Computed values

| Compound | Symmetry | Functional | Remark | Result | experimental value |
|---|---|---|---|---|---|
| ordered Ga0.5Al0.5P | P3m1 | r2SCAN meta-GGA | - | lattice constant a 3.852 Å; lattice constant c 6.344 Å; density 3.232 g/cm³; mean distance to the nearest neighbour 2.363 Å; shortest distance from P to its first shell of neighbours 2.360 Å; longest distance from P to its first shell of neighbours 2.377 Å | - |
| Cd2Hg2SSe3 | P3m1 | r2SCAN meta-GGA | - | lattice constant a 4.313 Å; lattice constant c 14.06 Å; density 6.559 g/cm³; mean distance to the nearest neighbour 2.622 Å | - |
| HgWO4 | C2/c | r2SCAN meta-GGA | doubtful: two programs disagree under PBEsol | lattice constant a 11.38 Å | a = 11.361, b = 6.013, c = 5.148 Å (neutron powder diffraction, on the paper's own axes) |
| Ga2S3 | Cmc21 | r2SCAN+D3(BJ) | - | lattice constant a 3.629 Å; lattice constant b 18.57 Å; lattice constant c 5.923 Å; density 3.921 g/cm³; mean distance to the nearest neighbour 2.284 Å; mean distance from S to its 3 nearest neighbours 2.377 Å | Ga2S3 (α): density = 3.65 g/cm³ |